DFT results

When Al<sub>8</sub>P<sub>5</sub>As<sub>2</sub>Sb in R3m is calculated with PBEsol, the density is 3.030 g/cm³, the mean distance to the nearest neighbour is 2.395 Å, the lattice constant a is 3.959 Å, the lattice constant c is 77.77 Å and the mean distance from the Al site to its 4 nearest neighbours is 2.429 Å.
We ran r2SCAN on alpha-titanium in P6<sub>3</sub>/mmc (at 4 GPa) and found that its volume is 16.7 Å³/atom. Experimentally, Ti (P63/mmc) at ambient pressure has a volume of 17.66 Å³/atom (diffraction).
When BaFe2HfO6 in P4/mmm is calculated with MACE-MPA-0 (machine-learned potential), the volume is 12.0 Å³/atom.
When FeCoPdNi in Pmm2 is calculated with MACE-MPA-0 (machine-learned potential), the volume is 12.5 Å³/atom.
We ran PBEsol on SnSi<sub>7</sub> in Amm2 (+1% biaxial strain in the (001) plane) (remark: doubtful: differences from other cells or methods may come from unequal k-meshes, smearings or other settings) and found that its lowest optical phonon at the zone centre (negative if imaginary) is 53.82 cm⁻¹.
When BaSrMg<sub>4</sub>Sb<sub>4</sub> in P-3m1 (on the lattice of BaSrMg4Bi4) is calculated with GLLB-SC, the mean electron effective mass is 0.39 m_e.
We ran GFN1-xTB (tight binding) on wurtzite aluminium arsenide in P6<sub>3</sub>mc and found that its elastic constant C44 is 21.98 GPa, its Poisson's ratio (Hill average) is 0.320, its Vickers hardness (empirical estimate) is 4.139 GPa, its longitudinal speed of sound in a polycrystal is 5.151 km/s, its transverse speed of sound in a polycrystal is 2.651 km/s and its elastic Debye temperature is 316.9 K. As measured, AlAs (F-43m) has a Poisson's ratio of 0.27 and a longitudinal speed of sound of 5.7 km/s (approximate, derived from GaAs/AlAs superlattice line frequencies with elastic model, along growth axis, Raman folded acoustic phonons). As measured, AlAs (cubic, F-43m) has a Debye temperature of 417 K (300 K). As measured, AlAs (sphalerite, F-43m) has a microindentation hardness of 5 GPa (50 g load).
When In<sub>2</sub>PI in P-6m2 is calculated with PBEsol, the hole mass (harmonic mean over directions) is 0.670 m_e.
We ran PBE+D3(BJ) on In<sub>2</sub>GaAlO<sub>4</sub> in P-3m1 and found that its volume is 12.5 Å³/atom.
We ran PBE on SiGe in P1 (at 2.5 GPa) and found that its longest distance from Ge to its first shell of neighbours is 2.499 Å and its change in volume is -3.380 %.
When BaPd<sub>2</sub>Bi<sub>2</sub> in P4/mmm is calculated with rev-vdW-DF2, the lowest optical phonon at the zone centre (negative if imaginary) is -33.31 cm⁻¹.
We ran LDA on indium monochloride (InCl) in I4/mmm (remark: doubtful: the cell is unstable against strain in DFT) and found that its elastic constant C11 is 26.26 GPa, its elastic constant C12 is 23.81 GPa, its elastic constant C13 is 12.78 GPa, its elastic constant C33 is 18.48 GPa and its elastic constant C44 is -7.10 GPa.
When MgHgZn2O4 in Cm is calculated with MACE-MPA-0 (machine-learned potential), the shear modulus (Hill average) is 29.56 GPa, the Young's modulus (Hill average) is 80.61 GPa, the Poisson's ratio (Hill average) is 0.363, the longitudinal speed of sound in a polycrystal is 4.652 km/s, the transverse speed of sound in a polycrystal is 2.154 km/s and the elastic Debye temperature is 302.1 K.
When CuPt-type InAlP<sub>2</sub> is calculated with PBEsol, the volume is 22.8 Å³/atom.
When TiNbN2 in P4/mmm (-1.5% biaxial strain in the (001) plane) is calculated with PBE, the lattice constant a is 3.028 Å, the lattice constant c is 4.356 Å, the density is 7.018 g/cm³, the mean distance to the nearest neighbour is 2.141 Å, the shortest distance from Ti to its first shell of neighbours is 2.141 Å and the longest distance from Ti to its first shell of neighbours is 2.178 Å.
We ran LDA on chloromagnesite (magnesium dichloride) and found that its elastic constant C33 is 25.30 GPa, its elastic constant C44 is 5.66 GPa and its Poisson's ratio (Hill average) is 0.266.